Simulation summary

With DFT (PBE), we obtain for alpha-quartz germanium dioxide (P3₂21) (uniaxial [1-100] strain of +1.5%) (remark: doubtful) a directionally averaged hole effective mass (harmonic mean) of 4.675 m_e.

With LDA+U, we obtain for BaCuTiO4 (I4mm) (at 8 GPa) a DOS within ~0.2 eV of E_F of 0.089 states/eV per atom.

With DFT (PBEsol), we obtain for CdHfBi₂ (R-3m) (cell parameters taken from CdTiBi₂) an average nearest-neighbour interatomic distance of 2.978 Å and an average nearest-neighbor distance at the 6-coordinate Hf site of 2.952 Å.

With PBE+D3(BJ), we obtain for YVSe4 (P-6m2) (on the lattice of BiVSe4) a calculated bandgap energy of 0.00 eV.

Calculations on RbNb₄O₅F (P4/mmm) with SevenNet-l3i5 (machine-learned potential) yield a volume per atom of 13.9 Å³ per atom.

Calculations on Cd₄S₂SeTe (P3m1) with HSE06 hybrid DFT yield a calculated minimum vertical band gap of 0.528 eV.

With HSE03, we obtain for CuAlAsCl (R3m) (+2.4% (0001) biaxial strain, out-of-plane dimension fixed) a calculated bandgap energy of 2.14 eV.

Calculations on spinel cobalt orthotitanate (Fd-3m) with DFT (PBEsol) yield a magnetic moment of 0.86 Bohr magnetons per atom.

With r2SCAN meta-GGA, we obtain for Ta₂WMoS₈ (Cm) (+0.8% (001) biaxial strain) a DOS within ~0.4 eV of E_F of 0.369 states/eV per atom.

With SevenNet-l3i5 (machine-learned potential), we obtain for h-MgO (P63/mmc) (started as wurtzite) a volume per atom of 11.4 Å³ per atom. In experiments on MgO (Fm-3m), the volume is 9.31 Å³/atom (296 K, diffraction).

With DFT (PBEsol), we obtain for In₆GaAlP₈ (Pm) a density ρ of 4.458 g cm⁻³, an average nearest-neighbour interatomic distance of 2.472 Å, a lattice parameter a of 7.048 Å, a unit cell dimension b of 4.074 Å, a c of 13.41 Å and an interaxial angle β in the conventional cell of 90.01 °.

Calculations on BaPbAl4Te8 (P422) (-3% biaxial strain in the (001) plane) with DFT (PBE) yield a strain component in the direction normal to (001) of 1.323 %.